Computed values

- Y3Pd12Sb in P4/mmm: DFT-r2SCAN volume 16.9 Å³ per atom
- NaPt(SO4)2 in C2/m: DFT-r2SCAN volume 12.8 Å³ per atom
- Mg6ZnMnO8 in P4/mmm: r2SCAN+U volume 9.6 Å³ per atom
- AgPd(CO3)2 in P-1: DFT-r2SCAN volume 11.2 Å³ per atom
- NbSn2 in P6_222: DFT-r2SCAN volume 20.7 Å³ per atom [experiment: NbSn2 (Fddd): volume = 22.12 Å³/atom (diffraction)]
- Sc3Ru2Ge in P4/mmm: DFT-r2SCAN volume 17.0 Å³ per atom
- In2Ga2Ge in P4/mbm: DFT-r2SCAN volume 22.4 Å³ per atom
- MgSnSi2O6 in C2/c: DFT-r2SCAN volume 13.2 Å³ per atom
- HfTi4Te10 in P-3m1: r2SCAN+rVV10 volume 27.9 Å³ per atom
- CaCu2Si in P6_3/mmc: DFT-r2SCAN volume 17.7 Å³ per atom
- La2RhPt7P in Amm2: DFT-r2SCAN volume 18.4 Å³ per atom
- ordered Na0.375Li0.625Cl in R-3m: DFT-r2SCAN volume 18.7 Å³ per atom
- Ca2MnGaS5 in Cmc2_1: DFT-r2SCAN volume 20.9 Å³ per atom
- Y3Ni4Zn2 in Amm2: DFT-r2SCAN volume 17.1 Å³ per atom
- NpBr2Cl3 in Imm2: r2SCAN+rVV10 volume 39.2 Å³ per atom
- MgRhSn3 in C2/m: DFT-r2SCAN volume 23.0 Å³ per atom
- Sc2MnPt3Si4 in P-4m2: DFT-r2SCAN volume 16.0 Å³ per atom
- Sc3ZnAl3Ge2 in P-62m: DFT-r2SCAN volume 17.6 Å³ per atom
- Ra3Fe2O6 in I4/mmm: r2SCAN+U volume 16.7 Å³ per atom
- Ca3Mg2Zn2 in C2/m: DFT-r2SCAN volume 27.1 Å³ per atom
- Cs2PoO3 in P-3: r2SCAN+rVV10 volume 25.9 Å³ per atom
- CsMnN2 in Cmce: DFT-r2SCAN volume 19.0 Å³ per atom
- ScMn6In6 in Immm: DFT-r2SCAN volume 19.4 Å³ per atom
- CaSnN2 in Pna2_1: DFT-r2SCAN volume 16.5 Å³ per atom
- Cs6SI2Cl2 in C2/m: r2SCAN+rVV10 volume 52.8 Å³ per atom
- Ba6N3H2Cl in P-3m1: r2SCAN+rVV10 volume 24.8 Å³ per atom
- BaBiCr2O8 in C2/m: r2SCAN+U volume 17.8 Å³ per atom
- KOsCl6 in R-3: r2SCAN+rVV10 volume 24.9 Å³ per atom
- RhCuZn4 in Cmcm: DFT-r2SCAN volume 13.2 Å³ per atom
- C24H22CuN4O10S2 in P-1: r2SCAN+rVV10 volume 9.5 Å³ per atom
- Ba2GdCu5S6 in C2/m: DFT-r2SCAN volume 20.3 Å³ per atom
- TlInSiF6 in P3m1: DFT-r2SCAN volume 15.6 Å³ per atom